DFT results

compound, symmetry, theory, result, measured
CsTl2Br4, Cmcm, r2SCAN+rVV10, formation energy from the elements -1.12 eV per atom, -
orthorhombic AuZn2, Cmcm, r²SCAN, ⟨V_Bader⟩(Au) 20.6 Å^3; ⟨V_Bader⟩(Zn) 12.4 Å^3, -
rhombohedral Ti2CN, R-3m, r²SCAN, shear modulus 208 GPa; Young modulus 501 GPa; negative ratio of transverse to axial strain 0.20; ρ 5.16 g/cm³; bulk modulus 281 GPa; universal anisotropy 0.00, "Ti2CN (alloy, Fm-3m): Young's modulus = 430 GPa (sound velocity), Poisson's ratio = 0.17 (sound velocity)"
Ac2MgVO6, R-3, r2SCAN+U, magnitude of the O quadrupole coupling constant 0.815 MHz; O NQR frequency ν_NQR (highest line) 0.228 MHz, -
orthorhombic CeNiSnH, Pnma, r²SCAN, elastic stiffness C11 140 GPa; elastic stiffness C12 47.5 GPa; elastic stiffness C13 40.9 GPa; elastic stiffness C22 163 GPa; elastic stiffness C23 65.3 GPa; elastic stiffness C33 115 GPa, -
monoclinic Na3LaU2Se6, C2/m, r2SCAN+rVV10, ⟨q_Bader⟩(Na) 0.86 e; ⟨q_Bader⟩(La) 1.80 e; ⟨q_Bader⟩(U) 1.83 e; ⟨q_Bader⟩(Se) -1.34 e, -
trigonal YCrWO6, P-31c, r2SCAN+U shifted to the HSE06 gap, "ordinary-ray index of refraction at a wavelength of 589 nm 2.22; n (E ∥ c, λ = 589 nm) 2.12", -
trigonal KNaUBr6, P-31c, r2SCAN+U, effective mass of electrons 39.00 m_0, -
Sc2Se3, C2/m, r²SCAN, elastic stiffness C46 4.6 GPa, -
rhombohedral Ti2W3, R-3m, r²SCAN, elastic stiffness C11 327 GPa; elastic stiffness C12 178 GPa; elastic stiffness C13 169 GPa; elastic stiffness C33 321 GPa; elastic stiffness C44 84.6 GPa; elastic stiffness C14 3.4 GPa, -
rhombohedral Tl3Bi3US8, R-3m, r2SCAN+rVV10 shifted to the HSE06 gap, long-wavelength refractive index 3.02; ε_inf 9.12; real refractive index (589 nm) 3.49; long-wavelength Δn 0.045; birefringence Δn at 589 nm 0.065; photon energy hν at the 1 per micron onset of direct absorption 2.04 eV, -
elpasolite (NH4)2NaCrF6, -, r2SCAN+U, shear modulus 18.6 GPa; Young modulus 49.1 GPa; negative ratio of transverse to axial strain 0.32; ρ 2.46 g/cm³; bulk modulus 44.7 GPa; universal anisotropy 0.01, -
orthorhombic ThReB4, Cmmm, r²SCAN, DOS at E_F with SOC 0.21 per eV per atom, -
YScPd2Ga2, P-3m1, r²SCAN, ρλ along the worst axis 15.0 ×10⁻¹⁶ Ω m², -
monoclinic CsLaPdO3, C2/m, r2SCAN shifted to the HSE06 gap, long-wavelength refractive index 2.16; ε_inf 4.69; real refractive index (589 nm) 2.27; long-wavelength Δn 0.259; birefringence Δn at 589 nm 0.353; photon energy hν at the 1 per micron onset of direct absorption 3.22 eV, -
CaHf(SO4)3, R3c, r²SCAN, ⟨V_Bader⟩(Ca) 12.2 Å^3; ⟨V_Bader⟩(Hf) 10.1 Å^3; ⟨V_Bader⟩(S) 3.4 Å^3; ⟨V_Bader⟩(O) 17.0 Å^3, -